crystal, symmetry, system, functional, result, experiment
MgSnGe₂Sb₄, Cm, "uniaxial ε_[010] = +3%, ε_⊥ = 0", PBE, density of states N(E) averaged over approximately E_F ± 0.2 eV 0.404 states/eV per atom; uniaxial normal stress (compression negative) 1.946 GPa, -
ordered In₀.₅Ga₀.₅Se, -, "2D form, +3.2% uniaxial strain along the shortest lattice vector", r²SCAN, calculated E_g 1.58 eV, -
PtSi, Pmmn, -, PBEsol, volume 14.3 A^3/atom, PtSi (Pnma): volume 14.79 Å³/atom (diffraction)
KCuCl₃, Pm-3m, -, PBE, heat of formation -1.11 eV per atom, "KCuCl3 (P21/c): formation enthalpy -667 kJ/mol (single crystal, 298.15 K)"
ordered MgGe₀.₅Si₀.₅N₂, I-4, at a pressure of 5 GPa, GW (G0W0@PBE), calculated direct band gap 4.900 eV, -
wurtzite CdTe, P63mc, -, TPSS, lowest zone-center optical phonon frequency (negative if imaginary) 29.06 cm-1, -
CuPt, P4/mmm, at a pressure of 3 GPa, LDA, calculated E_g 0.00 eV, -
LiCdF₃, Pm-3m, -, SevenNet-0 (machine-learned potential), B_0 58 GPa, -
ZrSnS4, P2/m, "+2% uniaxial strain along [001], other dimensions held", PBE+D3(BJ), lowest zone-center optical phonon frequency (negative if imaginary) 38.56 cm-1, -
W₂TiVO₈, Cm, -, MACE-MPA-0 (machine-learned potential), volume 12.9 A^3/atom, -
CoSi, P6₃/mmc, -, PBE, density of states N(E) averaged over approximately E_F ± 0.2 eV 0.497 states/eV per atom; mean Fermi speed 5.441 10⁵ m/s, -
LaLuO3, P3m1, -, PBEsol, directionally averaged hole effective mass (harmonic mean) 1.138 m₀; modulus of rigidity (Hill average) 32.18 GPa; E_VRH 89.47 GPa; second-order elastic constant C11 224.8 GPa; second-order elastic constant C12 153.2 GPa, -
Li₁₃Sn₅, P-3m1, at a pressure of 9 GPa, WC, density of states N(E) averaged over approximately E_F ± 0.4 eV 0.165 states/eV per atom, -
GeSnO₃, I4/m, at a pressure of 0.5 GPa, revTPSS, calculated E_g 1.54 eV, -
TiSi, Cmmm, -0.8% uniaxial strain along [001], PBE, volume 14.6 A^3/atom, -
karrooite (MgTi2O5), Cmcm, -, BLYP, volume 12.1 A^3/atom, volume 11.37 Å³/atom (diffraction)